First-principles data

When SnScLi [P4/nmm] is calculated with r²SCAN, the atomic volume is 21.4 Å³/atom.

When a (10-13)-oriented surface of Sc3Sb2S [P-3m1] is calculated with r²SCAN, the workfunction is 3.64 eV.

We ran r²SCAN on CdGa2GeN4 [I-42m] and found that its atomic volume is 12.2 Å³/atom.

When a (100)-oriented surface of ZrCu4Se4 [P2/m] is calculated with r²SCAN, the E_surf is 0.12 J/m^2.

Experiment gives Ir3Zr5 (P6122) a volume of 20.09 Å³/atom (diffraction). When Ir3Zr5 [P63/mcm] is calculated with r²SCAN, the atomic volume is 19.3 Å³/atom.

When Nd3Cu3Bi4 [I-43d] is calculated with r²SCAN, the D_calc is 9.84 g/cm^3.

When YI2Cl [C2/m] is calculated with r2SCAN+rVV10, the atomic volume is 39.9 Å³/atom.

We ran r²SCAN on Pt4NaSi3 [P4/mmm] and found that its bulk modulus B is 161 GPa.

When Al4FeMn3 [I4/mmm] is calculated with r²SCAN, the D_calc is 5.00 g/cm^3, the energy relative to competing phases is 2 meV/atom, the cohesive energy of the solid is 3.90 eV atom⁻¹ and the electronic DOS g(E_F) is 0.59 per eV per atom.

When Bi2Ag4O5 [Pnna] is calculated with G0W0 from HSE06, the smallest direct quasiparticle gap from G0W0 on top of HSE06 is 3.20 eV and the G0W0 offset of the lowest direct gap above the band gap (HSE06 starting point) is 0.07 eV.

We ran r²SCAN on C14 Mn2Ta and found that its D_calc is 11.30 g/cm^3, its energy relative to competing phases is -8 meV/atom, its cohesive energy of the solid is 4.90 eV atom⁻¹ and its electronic DOS g(E_F) is 0.78 per eV per atom.

We ran HSE06 on ScAg2In [Fm-3m] and found that its theoretical band gap E_g is 0.00 eV.

We ran HSE06 on cubic perovskite SrRbCl3 and found that its theoretical band gap E_g is 5.95 eV.

When RbNaPbO3 [P21/m] is calculated with r2SCAN+rVV10, the theoretical band gap E_g is 1.29 eV.

When AlSbO3 [R-3] is calculated with r2SCAN+rVV10, the atomic volume is 13.9 Å³/atom.

We ran r2SCAN+rVV10 on Ge3As2P [C2/m] and found that its theoretical min. direct gap is 0.75 eV.

We ran r²SCAN on pyrochlore Ir2Ca2O7 and found that its D_calc is 7.24 g/cm^3, its energy relative to competing phases is -13 meV/atom, its cohesive energy of the solid is 5.28 eV atom⁻¹ and its electronic DOS g(E_F) is 0.44 per eV per atom.

We ran r²SCAN on Th2SiN2 [I4/mmm] (remark: the magnetic order is undecided) and found that its highest magnetic moment on any atom is 0.54 μ_B, its saturation magnetization is 0.00 T, its Fermi-level spin polarization magnitude is 0.00 % and its min(E_non-FM) − E_FM is -2 meV per magnetic atom.

We ran r²SCAN on In8PtLi2 [P4/mmm] and found that its modulus of elasticity in shear is 17 GPa and its Young modulus is 47 GPa.

When Y2FeIr3 [P63/mmc] is calculated with r²SCAN, the bulk modulus B is 177 GPa.

When MgB2O4 [C2/c] is calculated with derived from r2SCAN and from AFQMC on cohesion (with the RPA's size correction), the E_coh/V (AFQMC) is 0.807 eV/Å³.

When a (130)-oriented surface of CoMoTi4 [Cmmm] is calculated with r²SCAN, the E_surf is 2.08 J/m^2.

As measured, TaLiO3 (R3c) has a band gap of 4.7 eV. When ferroelectric TaLiO3 is calculated with HSE06, the theoretical band gap E_g is 5.38 eV.

When ordered InSb0.125As0.875 [F-43m] is calculated with r2SCAN+rVV10, the modulus of elasticity in shear is 27.2 GPa and the Young modulus is 71 GPa.